Simulation summary

crystal  symmetry  case  measured  method  remark  maximum zone-center phonon frequency (no LO-TO splitting) [1/cm]
Sc2Co  I4/mcm  -  -  PET-OMat-S (machine-learned potential)  without LO-TO splitting  219
BeHg4Se5  I-4  +1% biaxial strain in the (001) plane  -  vdW-DF2  without LO-TO splitting  365
Hf2TiS5Se  Cm  -  -  r2SCAN+rVV10  without LO-TO splitting  343
LiCu3TiTe4  P-43m  -  -  HSEsol+SOC  without LO-TO splitting  317
NaCa3Zn2  P4mm  -  -  r2SCAN meta-GGA  without LO-TO splitting  175
ScPt2Ga4  R-3m  -  -  SevenNet-0 (machine-learned potential)  without LO-TO splitting  205
HgSbS3  Cmc21  -  -  rVV10  without LO-TO splitting  292
ordered CdS0.75Se0.25  I4/mmm  +2% uniaxial deformation along [100]  -  GGA-PBEsol  without LO-TO splitting  252
MgHgSi2Sb4  I-4  -  -  GGA-PBEsol  without LO-TO splitting  333
hexagonal LiO  P63/mmc  +2% biaxial strain in the (11-20) plane  unstrained LiO (P63/mmc): highest zone-centre phonon 790 cm⁻¹ (powder, Raman)  GGA-PBEsol  without LO-TO splitting  816
Ag4Al  Immm  15 GPa  -  PET-OMAD-S (machine-learned potential)  without LO-TO splitting  278
Pb4SSe2Te  P2/m  -  -  GGA-PBEsol  without LO-TO splitting  164
Cs2PbCl2At2  I4/mmm  -  -  PET-MAD-S 1.6 (machine-learned potential)  without LO-TO splitting  124
ordered PbS0.75Se0.25  R3m  -  -  GGA-PBEsol  without LO-TO splitting  239
RbLi2SbBr6  R-3  -0.8% equibiaxial strain in (0001)  -  r2SCAN meta-GGA  without LO-TO splitting  265
dehydroxylated pyrophyllite (Al2Si4O11)  P-1  -1.5% uniaxial strain along [010]  -  HSE06+D3(BJ)  without LO-TO splitting  1158
CsSbCl6 (caesium hexachloroantimonate)  R-3  -1.2% equibiaxial strain in (0001)  -  r2SCAN+D3(BJ)-ATM  without LO-TO splitting  328
LaAuSe2  Pnnm  -  -  SevenNet-l3i5 (machine-learned potential)  without LO-TO splitting  227
MnCo2FeN  P4/mmm  -  -  r2SCAN meta-GGA  without LO-TO splitting  676
ordered ZnSe0.75Te0.25  Pmm2  sheared by +3.6% between the [100] and [001] axes  -  r2SCAN+rVV10  without LO-TO splitting  240
AuMg5  P-62m  -  -  PET-OMat-S (machine-learned potential)  without LO-TO splitting  278
famatinite Cu3SbS4  -  -1% uniaxial deformation along [100]  Cu3SbS4 (I-42m): highest zone-centre phonon 340 cm⁻¹ (nanostructure, micro-Raman)  GGA-PBEsol  without LO-TO splitting  307
ordered Cd0.5Hg0.5Se  Cm  -0.75% equibiaxial strain in (001)  -  PET-MAD-S 1.6+D3(BJ) (machine-learned potential)  without LO-TO splitting  188
Al3BN2As2  P3m1  at the lattice parameters of Al3BN2P2  -  r2SCAN meta-GGA  without LO-TO splitting  915
NiRu  Pm-3m  at the lattice parameters of NiMn  -  GGA-PBEsol  without LO-TO splitting  242
La4Si3GeO14  Pm  at the lattice parameters of Y4Si3GeO14  -  r2SCAN meta-GGA  without LO-TO splitting  1080
zinc-blende ZnSe  F-43m  +3% uniaxial deformation along [001]  unstrained ZnSe (zinc blende, F-43m): highest zone-centre phonon 205 cm⁻¹ (powder, 300 K, Raman scattering)  DFT-LDA  without LO-TO splitting  217
ScTaO4  I-4m2  -2.25% uniaxial strain along [001]  -  PET-OMAD-S (machine-learned potential)  without LO-TO splitting  676
SrAgSCl  P4/nmm  +1.2% uniaxial deformation along [001]  -  r2SCAN+D3(BJ)-ATM  without LO-TO splitting  280
MgYScPt2  I-4m2  +1% biaxial strain in the (001) plane  -  r2SCAN meta-GGA  without LO-TO splitting  337
Pb5Se7  C2/m  -  -  GGA-PBEsol  without LO-TO splitting  149
ScRh2NiB  P4/mmm  -  -  MACE-MPA-0 (machine-learned potential)  without LO-TO splitting  534